Calculations on MgLiP (space group P4/nmm) with PBE+D3(BJ) yield an atomic volume of 15.1 Å3/atom. Measurements on unstrained WSi2 (I4/mmm) find a volume of 13.48 Å³/atom (diffraction). With WC, we obtain for alpha-tungsten disilicide (under biaxial strain of -2.4% in the (001) plane) an atomic volume of 13.0 Å3/atom. When Rb2TeCl6 (Fm-3m) is measured, the volume is 29.66 Å³/atom (diffraction). Calculations on vacancy-ordered double perovskite rubidium hexachlorotellurate with PBE yield an atomic volume of 32.4 Å3/atom. Calculations on Ni6Pt2GeSi3 (space group Pm) with SevenNet-l3i5 (machine-learned potential) (remark: doubtful: it relaxed to a cell whose proportions differ from the given one's by over 8%) yield an atomic volume of 12.4 Å3/atom. As measured, PbZrO3 (Pbam) has a volume of 14.25 Å³/atom (300 K, diffraction). Calculations on lead zirconate (PbZrO3) (space group Pnma) with PET-OMat-S+D3(BJ) (machine-learned potential) yield an atomic volume of 14.2 Å3/atom. Calculations on Ga3PAs2 (space group P6_3mc) (under biaxial strain of +0.8% in the (10-10) plane) with PBE yield an atomic volume of 23.3 Å3/atom. Experimentally, unstrained InP (F-43m) has a volume of 25.03 Å³/atom (diffraction). Calculations on wurtzite InP (space group P63mc) (-2% biaxial strain in the (11-20) plane) with PET-OMat-S+D3(BJ) (machine-learned potential) yield an atomic volume of 25.0 Å3/atom. Calculations on SiSn (space group P-3m1) with PET-OMat-S (machine-learned potential) yield an atomic volume of 27.6 Å3/atom. In the lab, unstrained Co2Sr3O5Cl2 (I4/mmm) shows a volume of 15.06 Å³/atom (diffraction). With PBEsol, we obtain for Ruddlesden–Popper Co2Sr3O5Cl2 (under biaxial strain of +2% in the (001) plane) an atomic volume of 14.7 Å3/atom. Calculations on LaYSc2O6 (space group P4/mmm) with MACE-MPA-0 (machine-learned potential) yield an atomic volume of 13.2 Å3/atom. With r2SCAN, we obtain for SbS (space group P6_3/mmc) an atomic volume of 22.6 Å3/atom. With PET-OMat-S (machine-learned potential), we obtain for Co2Fe2N (space group P4/mmm) (under biaxial strain of -1.2% in the (001) plane) an atomic volume of 10.4 Å3/atom.